First-principles data

DFT (r2SCAN) predicts that BaBrPSr (space group R3m, No. 160) has an electronic permittivity by r2SCAN of 4.98.

DFT (r2SCAN) gives I2LuO2Y (space group Pmma, No. 51) an electronic permittivity by r2SCAN of 4.54.

DFT (r2SCAN) predicts that CMgN2 (space group R-3m, No. 166) has an electronic permittivity by r2SCAN of 3.21.

DFT (r2SCAN) gives Si3O4F4 (space group I-42d) an electronic permittivity by r2SCAN of 1.82.

DFT (r2SCAN) gives FRb (space group R3m, No. 160) an electronic permittivity by r2SCAN of 2.07. Experiment gives FRb (Fm-3m) an electronic permittivity of 1.93 (293 K).

DFT (r2SCAN) predicts that F4HgRb2 (space group I4/mmm, No. 139) has an electronic permittivity by r2SCAN of 2.38.

DFT (r2SCAN) gives H2O9Si4 (space group C2/c, No. 15) an electronic permittivity by r2SCAN of 2.31.

DFT (r2SCAN) gives Br4Ta (space group C2/m, No. 12) an electronic permittivity by r2SCAN of 4.84.

DFT (r2SCAN) gives KS2Sb (space group C2/c, No. 15) an electronic permittivity by r2SCAN of 5.05.

DFT (r2SCAN) gives HfLi2S3 (space group Immm, No. 71) an electronic permittivity by r2SCAN of 6.78.

DFT (r2SCAN) gives BeCO3·H2O (space group Cc, No. 9) an electronic permittivity by r2SCAN of 2.30.

DFT (r2SCAN) gives AuLu3O6Rb2 (space group R-3m, No. 166) an electronic permittivity by r2SCAN of 4.10.